Simulation summary

Within PBE+D3(BJ), a Pb atom occupying an Al lattice site in InAlN$_{2}$ (space group R3m) (1 out of 7) is found to have a largest spin moment on one atom of 0.199 μB. Within GGA-PBE, a Ta atom occupying a Nb lattice site in TiNbCo$_{4}$ (space group F$\bar{4}$3m) (1 out of 4) is found to have a substitution energy of -0.17 eV. cubic perovskite CsCdBr$_{3}$ was studied in HSE, where its calculated band gap equals 1.96 eV. As measured, CsCdBr3 (P63/mmc) has an optical gap of 4.1 eV (experimental value quoted from earlier work). Within PBE+D3(BJ), neutral O at an interstitial site in W$_{2}$S$_{3}$Se (space group P3m1) (24 atoms/cell) is found to have a largest shift of a host atom of 1.417 Å.